First-principles data

ZnCdO2 in P4/mmm (+1.2% uniaxial strain along [001]) was studied in MACE-MPA-0 (machine-learned potential) (remark: without LO-TO splitting), where its maximum zone-center phonon frequency (no LO-TO splitting) equals 429 cm⁻¹.
tetragonal Mo<sub>5</sub>W in P4/mmm (fixed Ta<sub>5</sub>W cell) was studied in optB86b-vdW, where its average DOS within approximately ±0.2 eV of the Fermi level equals 0.629 states/eV per atom.
Within PET-OMat-S (machine-learned potential), rhombohedral MgCd<sub>3</sub>SeTe<sub>3</sub> in R3m is found to have a Voigt–Reuss–Hill shear modulus of 13.65 GPa, a polycrystalline Young's modulus (Hill) of 36.36 GPa, a C<sub>11</sub> of 58.20 GPa, a C<sub>12</sub> of 27.04 GPa, a C<sub>13</sub> of 23.28 GPa and a C<sub>33</sub> of 61.37 GPa.
Within DFT (r2SCAN), Ag2SiTe3 in Cmc21 is found to have a lowest zone-center optical phonon frequency (negative if imaginary) of 23.78 cm⁻¹, an average κ<sub>L</sub> at room temperature of 0.800 W/(m·K) and a direction-averaged lattice contribution to the thermal conductivity at room temperature with every element isotopically pure of 0.805 W/(m·K).
Within DFT-PBEsol, triclinic AgTlSnClF<sub>5</sub> in P1 (remark: doubtful) is found to have a directionally averaged hole effective mass (harmonic mean) of 8.454 mₑ.
Nb3Rh in Pm-3n was studied in DFT-PBEsol, where its average DOS within approximately ±0.4 eV of the Fermi level equals 0.908 states/eV per atom, its Voigt–Reuss–Hill shear modulus equals 92.40 GPa, its polycrystalline Young's modulus (Hill) equals 243.2 GPa, its C<sub>11</sub> equals 407.9 GPa, its C<sub>12</sub> equals 126.4 GPa and its C<sub>44</sub> equals 69.27 GPa.
Ti3Mo3Au2 in R32 was studied in DFT-PBEsol, where its C<sub>33</sub> equals 284.7 GPa, its C<sub>44</sub> equals 96.71 GPa, its VRH Poisson's ratio equals 0.321, its aggregate compressional wave velocity V<sub>P</sub> equals 5.349 km s⁻¹, its polycrystalline shear wave velocity equals 2.749 km s⁻¹ and its elastic-constant Debye temperature T<sub>D</sub> equals 365.9 K.
Zn2SnS2Se in P3m1 was studied in DFT (LDA), where its mean atomic volume equals 22.0 A^3/atom.
Al4GaN5 in Immm was studied in r²SCAN+D3(BJ)-ATM, where its lowest zone-center optical phonon frequency (negative if imaginary) equals 175.8 cm⁻¹, its direction-averaged optical dielectric constant equals 5.125 and its long-wavelength index of refraction (isotropic average) equals 2.264.
Within DFT (LDA), hexagonal InVSe<sub>2</sub> in P-6m2 is found to have a calculated energy band gap of 0.00 eV.
Li2AcBSe4 in I-42m was studied in DFT (r2SCAN), where its direction-averaged optical dielectric constant equals 5.956 and its long-wavelength index of refraction (isotropic average) equals 2.441.
Within DFT-PBEsol, cubic ZnCdGa<sub>4</sub>O<sub>8</sub> in F-43m is found to have a direction-averaged optical dielectric constant of 4.389, an average κ<sub>L</sub> at room temperature of 10.48 W/(m·K), a direction-averaged lattice contribution to the thermal conductivity at room temperature with every element isotopically pure of 10.59 W/(m·K), a long-wavelength index of refraction (isotropic average) of 2.095 and a birefringence (n<sub>e</sub> − n<sub>o</sub>) of 0.000.
rhombohedral Y<sub>3</sub>AlN<sub>4</sub> in R3m was studied in LAK (remark: doubtful: it includes the strain energy of another functional's geometry), where its formation energy from the elements equals -1.43 eV/atom.
Within hybrid DFT (HSE06), hexagonal Ru<sub>5</sub>Al in P-62m (fixed Cu<sub>5</sub>Al cell) is found to have a calculated energy band gap of 0.00 eV.
cubic MgScAg<sub>4</sub> in F-43m was studied in DFT (r2SCAN), where its formation energy from the elements equals -0.11 eV/atom.
Within DFT-PBEsol, tetragonal Na<sub>2</sub>Mg<sub>2</sub>PAs in P4mm is found to have a lowest zone-center optical phonon frequency (negative if imaginary) of 87.72 cm⁻¹.
BiCuOS in P4/nmm was studied in hybrid DFT (HSE06), where its calculated lowest direct bandgap equals 1.579 eV. Measurements on BiCuOS (P4/nmm) find a band gap of 1.07 eV (approximate).
Within HSE12s, BaMn2Sb2 in I4/mmm (+3% uniaxial strain along [100]) (remark: not the ground state; doubtful) is found to have a mean atomic volume of 30.7 A^3/atom.
Within DD-r²SCANH, zincblende MgTe is found to have a calculated energy band gap of 3.93 eV. As measured, it has a band gap of 3.6 eV.
orthorhombic LiGaSSe in I2<sub>1</sub>2<sub>1</sub>2<sub>1</sub> was studied in r²SCAN+SOC, where its formation energy from the elements equals -1.13 eV/atom.
Within BEEF-vdW, rhombohedral Ru<sub>4</sub>GeSi<sub>3</sub> in R3 is found to have a mean atomic volume of 13.6 A^3/atom.
monoclinic AlInGaBAs<sub>4</sub> in Pm (under 1.5 GPa pressure) was studied in DFT-PBEsol, where its lowest zone-center optical phonon frequency (negative if imaginary) equals 49.08 cm⁻¹.
trigonal In<sub>2</sub>Ga<sub>2</sub>As<sub>3</sub>Sb in P3m1 (-0.5% isotropic strain within the (0001) plane) was studied in DFT-PBEsol, where its calculated energy band gap equals 0.00 eV.
Within vdW-DF2, trigonal Ga<sub>2</sub>Al<sub>2</sub>N<sub>3</sub>P in P3m1 (-0.8% isotropic strain within the (0001) plane) is found to have a calculated energy band gap of 0.00 eV.